DFT results

With LDA, we obtain for YNbO4 in P-4m2 a cell length a of 3.514 Å, a c-axis length of 5.275 Å, a ρ_calc of 6.265 g/cm^3 and a longest center-to-vertex distance in the O coordination polyhedron of 2.530 Å. Experimentally, YNbO4 (β-fergusonite, C2/c) has a density of 5.57 g/cm³ (calculated from cell).
With PBE, we obtain for tetragonal Mn₂PdZn in P4/mmm, no. 123 (+2.4% biaxial strain in the (001) plane) (remark: not the ground state) a net spin moment of 1.95 μ_B/atom.
Calculations on Ta2WN3 in R32 with revPBE yield a volume of 10.8 A^3/atom.
Calculations on orthorhombic PdSi₂Zr in Pmn2₁, no. 31 with PBEsol yield a ρ_calc of 6.842 g/cm^3, a ⟨dNN⟩ of 2.561 Å, a cell length a of 4.000 Å, a lattice parameter b of 5.842 Å, a c-axis length of 5.272 Å and a mean distance between the palladium site and the 7 closest atoms of 2.563 Å.
With SevenNet-0 (machine-learned potential), we obtain for orthorhombic Al₃O₉Sc₂Y in Cmmm, no. 65 (at 2 GPa) a volume of 10.0 A^3/atom.
Calculations on MgSiO3 in C2/m (+2.25% uniaxial strain along [010]) with PBEsol yield a volume of 10.2 A^3/atom. Measurements on unstrained MgSiO3 (Pbca) find a volume of 10.41 Å³/atom (diffraction).
With PBE, we obtain for trigonal CrRe₂ in P-3m1, no. 164 (-1.2% biaxial strain in the (10-10) plane) a c-axis length of 6.482 Å, a ρ_calc of 16.89 g/cm^3, a ⟨dNN⟩ of 2.623 Å, a shortest Cr–neighbor distance in the first coordination shell of 2.623 Å, a longest center-to-vertex distance in the Cr coordination polyhedron of 2.743 Å and a strain perpendicular to the (10-10) plane of 1.118 %.
Calculations on Cd3MgZnSeTe4 in C222 with PET-OMat-S (machine-learned potential) yield a lowest Γ-point phonon frequency excluding acoustic modes (imaginary reported as negative) of 31.13 cm-1.
With PBE, we obtain for SnSi2Ge3 in P3m1 (+3% biaxial strain in the (0001) plane) a density of electronic states g(E) within roughly 0.2 eV on either side of the Fermi level of 0.048 states/eV per atom.
Calculations on orthorhombic N₅Ti₂V₂Zr in Immm, no. 71 (+0.5% biaxial strain in the (001) plane) with SevenNet-l3i5 (machine-learned potential) yield a volume of 9.7 A^3/atom.
With PET-MAD-S 1.6 (machine-learned potential), we obtain for BiSbO4 in Cmmm (+1.6% uniaxial strain along [010]) a volume of 14.5 A^3/atom. In experiments on unstrained BiSbO4 (C2/c), the volume is 12.86 Å³/atom (293 K, diffraction).
Calculations on tetragonal Ag₃Li₂ in I4/mmm, no. 139 (+2.4% biaxial strain in the (001) plane) with PBEsol yield a ΔE vs. the undeformed cell of 3.007 meV atom⁻¹ and a mean in-plane stress σ∥ (positive = tensile) of 1.339 GPa.